- MnAl in Pm3̄m, indium atom occupying an aluminum lattice site (InAl), substituted fraction x = 1/16: DFT-PBEsol lattice constant a 2.930 Å, mean distance from the doped site to its 8 nearest neighbours 2.596 Å, change in volume per atom 1.718 %
- Rb2HfCl6, (10-11) film, about 12 Å thick ({111} on the underlying cubic axes): DFT-PBEsol lattice constant a 7.140 Å, lattice constant b 7.140 Å, mean distance to the nearest neighbour 2.660 Å, height between the outermost atoms 8.632 Å
- CuZnP2O7 in C2: DFT-r2SCAN lattice constant a 6.721 Å, lattice constant b 8.195 Å, lattice constant c 4.539 Å
- W₂P₃ in C2/m: DFT-r2SCAN lattice constant a 12.72 Å, lattice constant b 3.218 Å, lattice constant c 9.255 Å
- FePt4 in I4/m: DFT-r2SCAN lattice constant a 6.154 Å, lattice constant c 3.919 Å, density 18.71 g/cm³, mean distance to the nearest neighbour 2.724 Å, shortest distance between two atoms 2.721 Å
- rhombohedral BiAlO₃ in R3c: DFT-PBEsol lattice constant a 5.362 Å, lattice constant c 13.25 Å, density 8.575 g/cm³, mean distance to the nearest neighbour 1.974 Å, mean distance from Al to its 6 nearest neighbours 1.923 Å [expt.: a = 5.375, c = 13.393 Å (trigonal), density = 8.201 g/cm³ (perovskite, from unit-cell volume)]
- Cs₂PuO₂Cl₄ in C2/m: DFT-PBEsol lattice constant a 12.21 Å, lattice constant b 7.439 Å, lattice constant c 5.942 Å, density 4.229 g/cm³, mean distance to the nearest neighbour 2.526 Å, β of the conventional cell 95.88 ° [expt.: a = 11.785, b = 7.693, c = 5.729 Å (single crystal, 100 K, single-crystal X-ray diffraction, on the paper's own axes)]
- SrIrGaO₆ in P312, zinc atom occupying a gallium lattice site (ZnGa), substituted fraction x = 1/6: DFT-r2SCAN lattice constant a 5.159 Å, lattice constant c 5.342 Å, mean distance from the doped site to its 6 nearest neighbours 2.050 Å, change in volume per atom 0.269 %
- Ni6GaAl5 in Cmmm: DFT-r2SCAN lattice constant a 4.059 Å, lattice constant b 12.19 Å, lattice constant c 5.703 Å, density 6.552 g/cm³, mean distance to the nearest neighbour 2.476 Å, shortest distance between two atoms 2.474 Å
- Au₄GeSb₃ in Pm3̄m: DFT-r2SCAN lattice constant a 5.635 Å, density 11.38 g/cm³, mean distance to the nearest neighbour 2.817 Å, mean distance from Au to its 6 nearest neighbours 2.817 Å
- In₅GaP₃As₃ in Pmm2, nitrogen atom occupying a phosphorus lattice site (NP) (site 3 of 3), substituted fraction x = 1/6: DFT-r2SCAN lattice constant a 4.135 Å, lattice constant b 4.144 Å, lattice constant c 17.55 Å, mean distance from the doped site to its 4 nearest neighbours 2.239 Å, change in volume per atom -4.019 %
- NbMnRh₆ in P4/mmm, hafnium atom occupying a niobium lattice site (HfNb), substituted fraction x = 1/4: DFT-r2SCAN lattice constant a 5.438 Å, lattice constant c 3.844 Å, mean distance from the doped site to its 12 nearest neighbours 2.753 Å, change in volume per atom 0.503 %
- MgP₂ in Cmce: DFT-r2SCAN lattice constant a 7.448 Å, lattice constant b 8.329 Å, lattice constant c 10.89 Å
- NbIr in Pmma, tantalum atom occupying a niobium lattice site (TaNb) (site 1 of 2), substituted fraction x = 1/12: DFT-r2SCAN lattice constant a 13.73 Å, lattice constant b 2.861 Å, lattice constant c 4.844 Å, mean distance from the doped site to its 12 nearest neighbours 2.825 Å, change in volume per atom -0.004 %
- Sr₂ZnO₃ in Immm: DFT-HSE06 lattice constant a 3.480 Å, lattice constant b 3.976 Å, lattice constant c 12.96 Å
- ZnWF₆ in R3̄, niobium atom occupying a tungsten lattice site (NbW), substituted fraction x = 1/4: DFT-r2SCAN lattice constant a 5.040 Å, lattice constant c 14.20 Å, mean distance from the doped site to its 6 nearest neighbours 1.973 Å, change in volume per atom 0.961 %